Computed values

We ran r²SCAN+rVV10 on the (001) surface of scheelite SrWO4 [I41/a] and found that its electron affinity (semilocal DFT) is 2.51 eV and its semilocal IP is 7.56 eV.
When In₃AgP₂Te₂ [#8] is calculated with r²SCAN, the formation enthalpy is -0.33 eV atom⁻¹.
When the 413 MAX phase Ti₄AlN₃(20-21) surface is calculated with r²SCAN, the surface energy per unit area is 2.36 J m⁻².
When the VSiO₃(010) surface [#15] is calculated with r²SCAN, the surface energy per unit area is 1.38 J m⁻².
We ran HSE06 on CrInMgSe₄ [#74] and found that its computed direct band gap is 1.89 eV and its computed Eg (with SOC) is 1.79 eV.
When the stannite-type CdCu₂SiTe₄(001) surface is calculated with RPBE (remark: relaxed again to a volume 8% larger than its try's), the RPBE ΔE_ads(*C) is 4.42 eV.
We ran r²SCAN on the RhTi₃C₂(20-21) surface [#194] and found that its surface energy per unit area is 2.26 J m⁻².
We ran HSE06 on SnO₂ [#154] and found that its computed band gap Eg is 3.47 eV. In the lab, SnO2 (rutile, P42/mnm) shows a band gap of 3.8 eV (powder, UV-vis-NIR diffuse reflectance).
When MnGe₂Se₄ [#166] is calculated with r²SCAN+rVV10, the interlayer slip barrier per unit area is 1.38 meV Å⁻².
When the (001) surface of Ta4CoBe [P4/mcc] (no spin) is calculated with r²SCAN, the surface energy per unit area is 2.95 J m⁻².
We ran r²SCAN on Nd₂O₂S [#164] and found that its formation enthalpy is -3.38 eV atom⁻¹. As measured, it has a formation enthalpy of -1734 kJ/mol (powder, average of compiled experimental values).
When monoclinic TaBiBa₂O₆ is calculated with r²SCAN+rVV10, the volume is 15.6 Å³ per atom.
We ran r²SCAN on hydrogen at an interstitial site in Al₃O₃N [#166] and found that its H–host binding energy for a single guest atom is -3.21 eV, its V(host + one H atom) − V(host) is 2.7 Å3 and its M_tot(host cell + one H atom) − M_tot(host cell) is 1 μB.
We ran r²SCAN on PtBi₈Si₇O₂₈ [#1] (remark: the magnetic order is undecided) and found that its total magnetic moment per atom is 0.05 μB per atom.
When Li2MnN2 [P-3m1] is calculated with r²SCANh (remark: the magnetic order is undecided), the total magnetic moment per atom is 0.00 μB per atom.
When brookite TiO₂ [#61] is calculated with derived from HSE06, and from the study of doping limits (r²SCAN, against HSE06's band edges), the width of the Fermi-level window between the doping limits is 2.74 eV.
We ran r²SCAN on the NiHfSi₂(103) surface [#129] (NSP calculation) and found that its surface energy per unit area is 1.94 J m⁻².
We ran PBEsol on the Pd₆La₂P₃(11-21) surface [#189] and found that its surface energy per unit area is 1.29 J m⁻².
We ran r²SCAN+rVV10 on the Sn₃Ce₅(211) surface [#140] and found that its surface energy per unit area is 1.04 J m⁻².
When oxygen at an interstitial site in V₅C₂ [#15] is calculated with r²SCAN, the O–host binding energy for a single guest atom is 3.84 eV, the V(host + one O atom) − V(host) is 4.1 Å3 and the M_tot(host cell + one O atom) − M_tot(host cell) is 0.00 μB.
When InHf₃N [#221] is calculated with r²SCAN, the weighted surface energy of the Wulff shape is 1.53 J m⁻², the area fraction of the dominant facet family in the Wulff shape is 47 %, the ECS flatness is 1, the elongation of the Wulff polyhedron is 1, the Wulff crystal sphericity is 0.94 and the formation energy of a 5 nm nanoparticle is -0.582 eV atom⁻¹.
When Cd₈Hg₁₅Mg₈CaS₃₂ [#82] is calculated with HSEsol, the total magnetic moment per atom is 0.00 μB per atom.
When MnTa2O6 [P42/mnm] is calculated with r²SCAN+U+rVV10, the total magnetic moment per atom is 0.00 μB per atom.
We ran r²SCAN on AlAuLi [#187] and found that its bulk modulus is 66 GPa.
When aluminum at an interstitial site in TiZrO₄ [#18] is calculated with the study of a defect (r²SCAN, against HSE06's band edges, with one trapped carrier's self-interaction removed), the defect formation energy for a midgap Fermi level, minimized over the allowed atomic chemical potentials is -4.09 eV and the ΔEf of the interstitial (EF at mid-gap, μ of the pure element) is -6.36 eV.
We ran r²SCAN on L10 PdFe and found that its total magnetic moment per atom is 1.75 μB per atom. As measured, Fe0.5Pd0.5 (alloy, Fm-3m) has a saturation moment per atom of 1.586 μB.
When NiBa₂ [#12] is calculated with r²SCAN, the volume is 45.0 Å³ per atom.
We ran HSE06 on BiAuO2 [Cmcm] and found that its computed direct band gap is 2.10 eV, its computed Eg (with SOC) is 1.27 eV, its density is 8.96 g/cm³ and its E_hull (compound itself excluded from the hull) is 69 meV atom⁻¹.
We ran r²SCAN+rVV10 on the gamma-Ni₃Mo(011) surface (NSP calculation) and found that its work function Φ is 5.12 eV.
We ran r²SCAN on V₇Sc₈FeO₃₂ [#1] (remark: the magnetic order is undecided) and found that its maximum local magnetic moment is 2.10 μB, its saturation magnetisation μ_0M_s is 0.07 T and its energy of the lowest non-ferromagnetic order relative to the ferromagnetic state is -1 meV per magnetic atom.
We ran r²SCAN on Al₃ReY₂ [#194] and found that its modulus of elasticity in shear is 68 GPa and its Young's modulus is 168 GPa.
We ran r²SCAN+rVV10 on the Mg₂GeSe₄(112) surface [#82] and found that its surface energy per unit area is 0.61 J m⁻².